As measured, HfTiO4 (alloy, Pbcn) has a static permittivity of 33 (293 K, dielectric measurement at 1 kHz). We ran DFT-PBEsol on HfTiO4 [P-421m] (remark: doubtful) and found that its total (electronic + ionic) dielectric constant is 137.

When rhombohedral Cl6K2NaY [R-3, #148] (+1.5% equibiaxial strain in (0001)) is calculated with hybrid DFT (HSE06), the a-axis length is 7.629 Å, the c-axis lattice parameter is 17.94 Å, the crystal density is 2.219 g cm⁻³, the avg. NN distance rNN is 2.766 Å, the minimum first-shell distance around Na is 2.847 Å and the maximum first-shell Na–neighbour separation r_max is 2.847 Å.

When RbHSe [P21/m] is calculated with DFT (r2SCAN), the cell volume per atom is 29 Å3/atom.

When KHBr2 [R-3m] is calculated with BEEF-vdW, the C44 is 0.08 GPa.

When orthorhombic Ca4N2Se [Cmcm, #63] is calculated with SevenNet-0 (machine-learned potential), the lowest zone-center optical phonon frequency (negative if imaginary) is 64.55 cm-1.

We ran DFT (r2SCAN) on rhombohedral Hf5S3Zr [R3, #146] and found that its a-axis length is 5.966 Å, its c-axis lattice parameter is 17.06 Å, its crystal density is 10.23 g cm⁻³ and its avg. NN distance rNN is 2.587 Å.

When orthorhombic CCuNO [Cmcm, #63] (under 8 GPa pressure) is calculated with GLLB-SC, the conduction-band effective mass is 0.56 m_e.

When monoclinic HfSe4Zr [P2/m, #10] is calculated with rev-vdW-DF2, the formation energy per atom is -1.4 eV per atom.

We ran HSE06+D3(BJ) on trigonal SSe9Ti3Zr2 [P3m1, #156] (lattice parameters set to Hf3Zr2SSe9 values) and found that its calculated bandgap energy is 0.7 eV.

In experiments on unstrained EuRh2 (Fd-3m), the volume is 17.73 Å³/atom (diffraction). When cubic EuRh2 [Fd-3m, #227] (-3.6% equibiaxial strain in (001)) is calculated with BEEF-vdW, the cell volume per atom is 18 Å3/atom.

When monoclinic C2Cr2MoTa [Pm, #6] is calculated with SevenNet-l3i5 (machine-learned potential), the cell volume per atom is 12 Å3/atom.

When monoclinic Al3GaSe6 [Cm, #8] (+1.5% equibiaxial strain in (001)) is calculated with DFT (LDA) (remark: doubtful), the conduction-band effective mass is 0.27 m_e.

We ran DFT-PBEsol on monoclinic Cl5RbZn2 [C2, #5] and found that its incompressibility is 8 GPa.

When ZrNb6C2N5 [Imm2] is calculated with hybrid DFT (HSE06), the cell volume per atom is 11 Å3/atom.

We ran DFT (r2SCAN) on rhombohedral CdLaSSb [R-3m, #166] (lattice parameters set to LaZnSbS values) and found that its avg. NN distance rNN is 2.804 Å and its average of the 4 shortest interatomic distances from the Cd site is 2.861 Å.

When monoclinic AgMo3O8 [C2/m, #12] is calculated with DFT-PBEsol, the crystal density is 2.926 g cm⁻³, the avg. NN distance rNN is 1.819 Å, the a-axis length is 9.847 Å, the b-axis lattice constant is 5.701 Å, the conventional unit-cell parameter β is 113.6 deg and the mean distance between the Mo site and its first-shell neighbors is 1.862 Å.

Experiment gives LiNbO3 (R3c) a volume of 10.63 Å³/atom (293 K, diffraction). When tetragonal LN [P4mm, #99] is calculated with PET-OMAD-S (machine-learned potential), the cell volume per atom is 12 Å3/atom.

We ran rVV10 on orthorhombic Cl2F2Ru [Cmmm, #65] (remark: not the ground state) and found that its Hill shear modulus is 13.96 GPa, its Young's modulus E in the Hill approximation is 35.37 GPa, its maximum local spin moment is 1.200 Bohr magnetons and its Voigt-Reuss-Hill Poisson ratio ν_VRH is 0.267.

We ran DFT-PBEsol on orthorhombic Cd2Pb3S8Sn3 [Pmm2, #25] (+1.5% strain applied along the [100] axis) and found that its cell volume per atom is 23 Å3/atom.

When orthorhombic silicon disulfide (-3% equibiaxial strain in (010)) is calculated with DFT (LDA), the calculated bandgap energy is 2.6 eV.

We ran DFT-PBEsol on hexagonal Hg5Pt [P-62m, #189] and found that its crystal density is 16.44 g cm⁻³, its avg. NN distance rNN is 2.955 Å, its a-axis length is 5.176 Å, its c-axis lattice parameter is 5.215 Å and its average of the 12 shortest interatomic distances from the Hg site is 3.060 Å.

We ran DFT (LDA) on trigonal Hf3S5Te [P31m, #157] (remark: doubtful: it includes the strain energy of another functional's geometry) and found that its formation energy per atom is -1.5 eV per atom.

When Hf5ZrRh4 [P4/mmm] is calculated with DFT (r2SCAN), the formation energy per atom is -0.7 eV per atom.

When rhombohedral LaLiSe2 [R-3m, #166] is calculated with RPA@r2SCAN (remark: doubtful: it includes the strain energy of another functional's geometry), the formation energy per atom is -1.9 eV per atom.

When CsTaH6 [R-3] is calculated with hybrid DFT (HSE06), the calculated bandgap energy is 2.3 eV.

When rhombohedral In3SSe3 [R-3m, #166] is calculated with DFT (LDA) (remark: doubtful: it includes the strain energy of another functional's geometry), the formation energy per atom is -0.5 eV per atom.

We ran DFT (LDA) on orthorhombic CrGe4NiY2 [Amm2, #38] (remark: not the ground state) and found that its calculated bandgap energy is 0.0 eV.

Experiment gives unstrained Hf3N4 (I-43d) a volume of 10.75 Å³/atom (diffraction). When c-hafnium(IV) nitride (-1.2% strain applied along the [111] axis) is calculated with DFT (r2SCAN), the cell volume per atom is 11 Å3/atom.

We ran PET-OMat-S (machine-learned potential) on monoclinic Co2Si4TiW [P2/m, #10] and found that its lowest zone-center optical phonon frequency (negative if imaginary) is 119.1 cm-1.

We ran WC on hexagonal CoFeSi [P63/mmc, #194] (remark: doubtful: it includes the strain energy of another functional's geometry) and found that its formation energy per atom is -0.4 eV per atom.

We ran DFT (r2SCAN) on tetragonal Sb4Sc5Se [I4/m, #87] (-0.75% strain applied along the [100] axis) and found that its cell volume per atom is 24 Å3/atom.

When rhombohedral Cu6Sn [R-3m, #166] (+2.25% equibiaxial strain in (10-10), other strain components zero) is calculated with GFN1-xTB (tight binding), the strain energy per atom is 9.054 meV per atom and the average in-plane normal stress (+ tensile, − compressive) is 4.103 GPa.